DFT-PBEsol run on Cr1 O6 W1, freestanding sheet, in the WMoO6 lattice (remark: doubtful) finished: E_vac − E_CBM = 8.3 eV
DFT-HSE06 run on Au1 Ca1 Cu1 Sn2 in P-1 (remark: doubtful: it includes the strain energy of another functional's geometry) finished: ΔE relative to the P2/c configuration = -1.523 meV/atom
DFT-PBEsol run on LaCu2Ga2 in P4/nmm, on the lattice of SrCu2Ga2 finished: density of states within about 0.2 eV of the Fermi energy = 0.659 states/eV per atom
DFT-r2SCAN run on Cd1 Co6 Mn5 in Cmmm (remark: doubtful: it includes the strain energy of another functional's geometry) finished: formation energy per atom = 0.0 eV per atom
BLYP run on Cu2 Mg1 N4 W1 in I-42m, +3% strain along the [100] axis, no transverse cell relaxation finished: density of states within about 0.2 eV of the Fermi energy = 0.701 states/eV per atom
DFT-r2SCAN run on In1 La2 Pt4 Si3 in P-4m2, +2% biaxial strain parallel to (001), zero out-of-plane strain finished: mean nearest-neighbour (NN) spacing = 2.671 angstrom, d_min(In–first shell) = 2.669 angstrom, maximum first-shell bond length around indium = 2.669 angstrom
mBEEF run on Ir1 Mo1 Si1 in Pnma finished: calculated energy gap = 0.0 eV
DFT-r2SCAN run on Fe5 Pt3 in I4/mmm finished: formation energy per atom = -0.2 eV per atom
DFT-HSE06 run on K2NiF4-type Ba2ZrO4, +3% strain along the [001] axis, no transverse cell relaxation finished: calculated energy gap = 4.7 eV
DFT-r2SCAN run on Cs2 I6 U1 in Fm-3m finished: net magnetization = 0.2 Bohr magnetons per atom
MS2 run on SnSSe in Pm finished: calculated energy gap = 1.1 eV; vs experiment: SnSSe (alloy, P-3m1): band gap 1.59 eV (nanostructure, diffuse reflectance)
r2SCAN+D3(BJ) run on C3H9In in P42/n, pressure: 3 GPa (remark: doubtful) finished: hole effective mass (harmonic mean over directions) = 1.372 m_0
DFT-r2SCAN run on Co1 F6 W1 in R-3 finished: ρ_calc = 5.590 g/cm^3, mean nearest-neighbour (NN) spacing = 1.969 angstrom, lattice parameter along the a axis = 5.085 angstrom, cell parameter along the c axis = 14.20 angstrom, ⟨d⟩ from the W site to its 6 NNs = 1.960 angstrom
DFT-PBEsol run on Ag3 P1 S4 in I-42m, biaxially strained by -3% in the (001) plane finished: calculated energy gap = 1.0 eV; vs experiment: unstrained Ag3 P1 S4 (Pmn21): band gap 2.43 eV (powder, diffuse reflectance)
DFT-PBEsol run on Nb2Ti2BiSb in I4mm finished: volume = 20 Å^3/atom
DFT-HSE06 run on Cs1 Gd1 S2 in P63/mmc finished: largest on-site spin moment = 6.864 μB
PET-OMat-S+D3(BJ) (machine-learned potential) run on As3 Ga1 In7 P5 in P3m1 finished: minimum optical phonon frequency ω_min at the Γ point (imaginary modes negative) = 24.52 cm-1
MEAM (force field) run on Co3 Fe3 Mn1 in Fmm2 (remark: without LO-TO splitting) finished: maximum zone-center phonon frequency (no LO-TO splitting) = 303 cm-1
optB88-vdW run on YPt2Sn in P63/mmc (remark: doubtful: it includes the strain energy of another functional's geometry) finished: formation energy per atom = -1.0 eV per atom
PET-OMat-S (machine-learned potential) run on In3GaP4 in Amm2, +2.25% biaxial strain in the (001) plane, other dimensions held (remark: without LO-TO splitting) finished: maximum zone-center phonon frequency (no LO-TO splitting) = 306 cm-1
DFT-PBEsol run on Co3Ir2Si5 in P4/mmm finished: formation energy per atom = -0.5 eV per atom
DFT-PBEsol run on Al1 As10 Ga1 In8 in Cm, +2% strain along the [010] axis, no transverse cell relaxation finished: energy difference ΔE with respect to the unstrained lattice = 3.319 meV/atom, uniaxial stress (+ tensile, − compressive) = 1.976 GPa
MACE-MPA-0 (machine-learned potential) run on Cl6 Cs1 Mn1 Ni1 in P312 finished: minimum optical phonon frequency ω_min at the Γ point (imaginary modes negative) = 40.89 cm-1
GW (G₀W₀@PBE) run on CsCdCO3F in P-6m2 finished: calculated energy gap = 3.3 eV